First-principles data

1. Ni (nickel) [Fm-3m, No. 225], (001) facet, film thickness 3.5 Å: ADP (force field) surface energy 2.06 J/m2; vs experimental value: Ni (Fm-3m): mean surface energy 1.81 J/m² (at the melting point)
2. Cs$_{2}$Au$_{2}$Br$_{3}$Cl$_{3}$ [Fmm2, No. 42], (110) facet, film thickness 12.0 Å: DFT (PBE) (remark: doubtful: the k-mesh, or the interpolation on it, may be too coarse) mean distance to the nearest neighbour 2.660 Å, shortest distance between two atoms 2.329 Å
3. chalcopyrite CuBSe$_{2}$ [I-42d, No. 122]: DFT-LDA energy of formation -0.14 eV/atom
4. InGaAlAs$_{3}$ [P3m1, No. 156], (11-20) facet, film thickness 8.1 Å: DFT-LDA ionization energy 5.29 eV
5. LiPdO$_{6}$Cl [P312, No. 149], neutral hydrogen in an interstitial position, supercell size: 27 atoms, reference: pure elements: DFT (PBE) defect formation energy -1.36 eV
6. CdCl2 [R-3m], sheet, 1 layer: DFT-LDA calculated smallest direct gap 3.840 eV; vs experimental value: bulk CdCl2 (R-3m): band gap 6.4 eV (single crystal, near-normal-incidence reflectance)
7. Lu$_{2}$InAl$_{2}$As [Amm2, No. 38], (010) facet, film thickness 4.2 Å: DFT (PBE) density of states within about 0.2 eV of the Fermi level 0.635 states/eV per atom
8. Sn$_{2}$PbO$_{4}$ [P4$_{2}$/mbc, No. 135]: r2SCAN meta-GGA mean electron mass 0.28 m_e
9. ZrTiSi2 [Pmc21], (010) surface, 5.1 Å film: DFT-LDA density of states within about 0.2 eV of the Fermi level 1.183 states/eV per atom
10. Ba4Zr2HfTiO12 [I4mm], N substituting for O (site 5 of 5), 4.17% N: DFT (PBEsol) net spin moment of the cell 0.999 μB, largest spin moment on one atom 0.409 μB
11. HfTiGe$_{2}$Si$_{2}$ [F222, No. 22], (110) facet, film thickness 6.6 Å: AM05 calculated band gap 0.00 eV
12. Mg$_{2}$Hg [Pnma, No. 62], lead atom occupying a mercury lattice site, 1 of 8 replaced: r2SCAN+rVV10 (remark: doubtful: it includes the strain energy of another functional's geometry) substitution energy 0.71 eV